Compound & Symmetry & Case & measured & Functional & Remark & Result \\
\hline
TaW3Se8 & P-6m2 & biaxially strained by +1.6% in the (0001) plane & - & r²SCAN & - & average DOS within approximately ±0.4 eV of the Fermi level 0.199 states/eV per atom \\
SnPSe & Pnna & - & - & r2SCAN+rVV10 & - & formation energy -0.18 eV/atom \\
CuS2TaO7 & Cmcm & - & - & MACE-MPA-0+D3(BJ) (machine-learned potential) & - & minimum optical phonon frequency ω_min at the Γ point (imaginary modes negative) -97.12 cm-1 \\
CuCr2S4 & P2/m & - & - & LDA & doubtful: it includes the strain energy of another functional's geometry & formation energy -0.59 eV/atom \\
Mg2ZrTiO6 & R3 & biaxially strained by +1.2% in the (11-20) plane & - & rigid-ion Morse (force field) & - & V/N 11.2 Å³ per atom \\
NbAu2 & P6/mmm & - & - & PBEsol+DMFT & - & largest screened d-shell local moment in the paramagnetic phase 0.058 μ_B; max. instantaneous d moment 1.769 μ_B; effective mass enhancement 1.112 \\
Sr2Co4CuSb3 & P-4m2 & - & - & r²SCAN & - & theoretical band gap E_g 0.00 eV \\
Mg4Zn3O7 & R-3m & - & - & PBEsol & - & electron band mass 0.31 m_0 \\
CrSiTe3 & R-3 & - & a = 6.758 Å (hexagonal), density 5.621 g/cm³ (hexagonal, calculated from X-ray cell) & r2SCAN+rVV10 & - & unit-cell edge length a 6.814 angstrom; lattice constant c 20.91 angstrom; mass density 5.486 g cm⁻³; mean nearest-neighbour (NN) spacing 2.526 angstrom \\
LaRuAl & C2/m & - & - & PBEsol & - & theoretical band gap E_g 0.00 eV \\
BaTiO3 & Amm2 & - & volume 12.85 Å³/atom (diffraction) & r²SCAN & - & V/N 13.0 Å³ per atom \\
Ag2In2GaSn3 & C222 & biaxially strained by -1% in the (100) plane & - & PET-OMat-S (machine-learned potential) & doubtful: it relaxed to a cell whose proportions differ from the given one's by over 8% & E_strain 0.560 meV/atom; mean in-plane stress σ_∥ (positive = tensile) -0.389 GPa \\
Ti4GeN2 & Cmcm & - & - & PET-OMAD-S (machine-learned potential) & - & formation energy -1.46 eV/atom \\
Cs3ReO4 & Imm2 & - & - & PBEsol & without LO-TO splitting & ω_max(Γ) 848 cm-1 \\
C6H4Br2O2S & Pc & biaxially strained by -1% in the (001) plane & - & r2SCAN+D3(BJ)-ATM & - & hole conductivity effective mass (directional harmonic mean) 4.377 m_0; E_strain 0.161 meV/atom; mean in-plane stress σ_∥ (positive = tensile) -0.196 GPa \\
Mn2Pt3Ni5 & P4/mmm & - & - & MACE-MPA-0 (machine-learned potential) & - & Hill-averaged shear modulus G_H 73.89 GPa; aggregate Young's modulus Y (VRH) 195.7 GPa; stiffness matrix element C11 297.0 GPa; stiffness matrix element C12 86.72 GPa; stiffness matrix element C13 168.3 GPa; stiffness matrix element C33 231.7 GPa \\
TaNbC2 & P-6m2 & at a pressure of 20 GPa & - & r²SCAN & - & unit-cell edge length a 3.046 angstrom; lattice constant c 5.260 angstrom; mass density 11.70 g cm⁻³; mean nearest-neighbour (NN) spacing 2.195 angstrom; min. Nb–1NN distance 2.198 angstrom; longest Nb–neighbour distance in the first coordination sphere 2.198 angstrom \\
Co2NiAl2 & R3m & - & - & EAM (force field) & - & Hill-averaged shear modulus G_H 40.41 GPa; aggregate Young's modulus Y (VRH) 110.4 GPa; stiffness matrix element C11 223.1 GPa; stiffness matrix element C12 107.9 GPa; stiffness matrix element C13 82.46 GPa; stiffness matrix element C33 238.9 GPa \\
Ba2BiI & R-3m & - & - & PBEsol & - & V/N 44.7 Å³ per atom \\
Sc4CSeS2 & Cmme & - & - & LDA & doubtful: it includes the strain energy of another functional's geometry & configurational energy (I4/mmm ordering taken as zero) 14.92 meV/atom \\
RbSc5Te8 & C2/m & - & - & PBEsol & - & V/N 30.4 Å³ per atom \\
CuBeSe2 & I-42d & uniaxial [110] strain of -1% & - & r²SCAN & - & average DOS within approximately ±0.2 eV of the Fermi level 0.678 states/eV per atom; E_strain 0.504 meV/atom; uniaxial stress σ (positive in tension) -0.681 GPa \\
Ti2Ta5 & I4/mmm & -1.2% biaxial strain in the (100) plane & - & PET-OMAD-S (machine-learned potential) & - & V/N 17.2 Å³ per atom \\
K2SrCd2Te4 & C2/m & biaxially strained by -0.8% in the (010) plane & - & PBEsol & doubtful & hole conductivity effective mass (directional harmonic mean) 0.607 m_0 \\
BeAl2P2 & P63/mmc & - & - & PBEsol & - & theoretical band gap E_g 0.00 eV \\
Ti6GaSi & P-6m2 & - & - & HSE06 & - & theoretical band gap E_g 0.00 eV \\
Ca2Sn2SeS3 & I4/mmm & - & - & r²SCAN & - & V/N 24.7 Å³ per atom \\
AsGaCl6 & R-3 & - & - & optB88-vdW & doubtful & hole conductivity effective mass (directional harmonic mean) 1.524 m_0 \\
BaCu2O2 & I41/amd & - & - & HSE06 & - & theoretical band gap E_g 2.69 eV \\
NbMoSe4 & Amm2 & - & - & HSE12 & - & average DOS within approximately ±0.4 eV of the Fermi level 0.309 states/eV per atom \\
BaNi2Ge2O8 & P-3 & - & - & r²SCAN & - & largest local magnetic moment (spin contribution) 1.980 μ_B \\
C10H2Cl2O2S2 & C2/c & - & - & r2SCAN+D3(BJ) & - & formation energy -0.13 eV/atom \\